Mn₃FeIr₂ (space group Amm2)
functional: DFT-r2SCAN
volume: 13.6 Å³/atom

MnPdGe₂ (space group P2₁/m)
functional: DFT-r2SCAN
volume: 16.1 Å³/atom

Ba₂NiPdO₅ (space group P2₁/c)
functional: r2SCAN+U
volume: 15.4 Å³/atom

ThFe₂Al₃ (space group Cmmm)
functional: DFT-r2SCAN
volume: 17.1 Å³/atom

W₂Mo₂Mn (space group C2/m)
functional: DFT-r2SCAN
volume: 15.4 Å³/atom

CoGa₂VTe₆ (space group P3m1)
functional: HSE06+D3
volume: 27.0 Å³/atom

La₃ZrN₄ (space group P2/c)
functional: DFT-r2SCAN
volume: 16.6 Å³/atom

Mg₃NbO₄ (space group I4̄3m)
functional: DFT-r2SCAN
volume: 9.8 Å³/atom

CoMo₂S₄ (space group C2/m)
functional: DFT-r2SCAN
volume: 15.8 Å³/atom
lab value: volume = 15.82 Å³/atom (diffraction)

La₁₅Ni₈O₃₂ (space group Cm)
functional: DFT-r2SCAN
volume: 13.4 Å³/atom

LaCo₆Si₆ (space group C2/m)
functional: DFT-r2SCAN
volume: 13.3 Å³/atom

HgBeSe₂ (space group I4̄2d)
functional: r2SCAN+rVV10
volume: 22.0 Å³/atom